DFT results

crystal & space group & case & theory & remark & result & lab value \\
\hline
ordered AlAs₀.₅Sb₀.₅ & R3m & uniaxial strain ε = +2% along [0001] & MACE-MPA-0 (machine-learned potential) & - & volume per atom 26.6 Å³ per atom & - \\
Ni2In-type CaH₂ & - & input structure: Cmcm, No. 63 & TPSS & - & calculated minimum vertical band gap 2.750 eV & - \\
AgBeCuGeS₄ & I4̄ & - & PBEsol & - & volume per atom 18.0 Å³ per atom & - \\
Au₂CuTa & P4mm & - & PBEsol & - & average DOS within approximately ±0.2 eV of the Fermi level 0.609 states/eV per atom; Voigt–Reuss–Hill shear modulus 47.62 GPa; Hill-averaged Young's modulus 131.7 GPa; C11 248.4 GPa; C12 150.3 GPa; C13 167.6 GPa & - \\
rocksalt NY & Fm3̄m & uniaxial strain ε = +3% along [001] & HSE06 & - & calculated minimum vertical band gap 1.532 eV; E_strain 10.67 meV atom⁻¹; tension-positive uniaxial stress 7.429 GPa & unstrained NY (Fm-3m): smallest direct gap 1.45 eV (powder, optical absorption edge) \\
Ba₂GeMg₃ & R3̄m & - & AM05 & - & average DOS within approximately ±0.2 eV of the Fermi level 0.712 states/eV per atom & - \\
AlAuIn₄Te₈ & P4̄2m & - & PBEsol & doubtful & c-axis lattice thermal conductivity at 300 K 0.662 W/(m K) & - \\
O₇TaTi₃ & C222₁ & - & HSE06 & - & calculated bandgap energy 0.00 eV & - \\
Ba₂CdO₃ & P3̄m1 & - & LDA & doubtful: it includes the strain energy of another functional's geometry & ΔEf -2.19 eV per atom & - \\
Ag₂W & Immm & - & PBEsol & - & ΔEf 0.78 eV per atom & - \\
ordered Mg₀.₂₅Zn₀.₇₅Te & P3m1 & - & PBEsol & doubtful & c-axis lattice thermal conductivity at 300 K 7.682 W/(m K) & - \\
FeV₄W₃ & Im3̄m & - & RPA@PBEsol & doubtful: it includes the strain energy of another functional's geometry & ΔEf -0.06 eV per atom & - \\
LaMg₂Si₂ & I4/mmm & - & r2SCAN & - & bulk resistivity × MFP, c direction 7.769 10⁻¹⁶ Ω m² & - \\
GeHgS2 & P-3m1 & - & PET-OMAD-S (machine-learned potential) & - & C44 3.43 GPa; polycrystalline Poisson's ratio ν (Hill average) 0.314 & - \\
C₃Mo₂Ti₂ & C2/m & - & SG4 & - & volume per atom 11.1 Å³ per atom & - \\
SrCuAs & P63/mmc & - & r2SCAN & - & volume per atom 22.3 Å³ per atom & - \\
AlBaGeZn₂ & Imm2 & - & MS2 & - & average DOS within approximately ±0.2 eV of the Fermi level 0.271 states/eV per atom & - \\
A15 Fe & - & -1.2% (001) biaxial strain & PBEsol & - & lowest ω_opt(Γ) (< 0 if imaginary) 162.7 cm-1 & - \\
C₂Ge₂Si₃ & R3m & under 4 GPa pressure & MACE-MPA-0 (machine-learned potential) & - & lowest ω_opt(Γ) (< 0 if imaginary) 40.45 cm-1 & - \\
AgPd₂Zn₆ & P6̄2m & - & vdW-DF3-opt2 & - & average DOS within approximately ±0.2 eV of the Fermi level 0.284 states/eV per atom & - \\
AlIrRhTa & I4̄m2 & - & PBEsol & - & volume per atom 14.7 Å³ per atom & - \\
CdHg2Te3 & Cmc21 & - & r2SCAN & - & ΔEf -0.31 eV per atom & - \\
CaNiRhSi₂ & I4̄m2 & - & PBEsol & - & average DOS within approximately ±0.2 eV of the Fermi level 0.560 states/eV per atom & - \\
BaGa₂Sn₂Sr & P4mm & - & LDA & - & volume per atom 28.5 Å³ per atom & - \\